Computed values

## WSc₄Lu₂N₈ (P4̄m2)
DFT (r2SCAN) results
E_f: -1.69 eV per atom

## W₄Nb₄AuBi₉O₃₆ (Pm)
DFT (r2SCAN) results
E_f: -2.01 eV per atom

## Fe₃Se₇ (C2/c)
r²SCAN+rVV10 results
E_f: -0.27 eV per atom

## Cu2CdSiTe2S2 (C2)
r²SCANh results
E_f: -0.45 eV per atom

## CaBaSiO₄ (P3)
DFT (r2SCAN) results
E_f: -3.28 eV per atom

## Rb2LuHfO3N (Pnma)
r²SCAN+rVV10 results
E_f: -2.57 eV per atom

## Sr₂Ba₂GeTe₂ (I4̄)
r²SCAN+rVV10 results
E_f: -1.43 eV per atom

## Sr6In2NF (I4/mmm)
DFT (r2SCAN) results
E_f: -1.12 eV per atom

## TaMnO₂N (Cc)
r²SCAN+rVV10 results
E_f: -2.09 eV per atom

## Pd₅B₂ (C2/c)
DFT (PBEsol) results
E_f: -0.30 eV per atom
experiment: formation enthalpy = -179.3 kJ/mol (Mn5C2 type)

## TaC (P63/mmc)
DFT (PBEsol) results
E_f: -0.30 eV per atom
experiment: TaC (NaCl-type, Fm-3m): formation enthalpy = -140 kJ/mol, or -0.74 eV/atom

## Zn₆HgO₇ (P2₁)
hybrid DFT (HSE06) results
E_f: -1.33 eV per atom

## ZrHfI₈ (P1̄)
DFT (r2SCAN) results
E_f: -1.07 eV per atom

## PrLiSi₂O₆ (C2/c)
DFT (r2SCAN) results
E_f: -3.09 eV per atom

## InLa₃Te₂ (Immm)
r²SCAN+rVV10 results
E_f: -1.43 eV per atom

## PdNi₃ (I4/mmm)
DFT (r2SCAN) results
E_f: 0.04 eV per atom

## Ta₂S (P4/nmm)
r²SCAN+rVV10 results
E_f: -0.70 eV per atom

## LiNbSiO5 (Cmme)
DFT (PBEsol) results
E_f: -2.66 eV per atom

## Ga₂S₃ (gallium(III) sulfide) (R3m)
rev-vdW-DF2 results
E_f: -0.65 eV per atom
experiment: Ga2S3 (Cc): formation enthalpy = -516 kJ/mol (298 K, thermochemical tables)

## In₆AgRh₅ (Pmmm)
r²SCAN+rVV10 results
E_f: -0.42 eV per atom

## Sn₄Al₇Mg₄Na₁₅O₃₀ (P1)
DFT (r2SCAN) results
E_f: -2.37 eV per atom

## PbBO₃ (R3̄)
DFT (r2SCAN) results
E_f: -1.87 eV per atom

## PdGa2S4 (P2/c)
DFT (r2SCAN) results
E_f: -0.60 eV per atom

## RbIn8As7Te2 (P-4m2)
DFT (r2SCAN) results
E_f: -0.49 eV per atom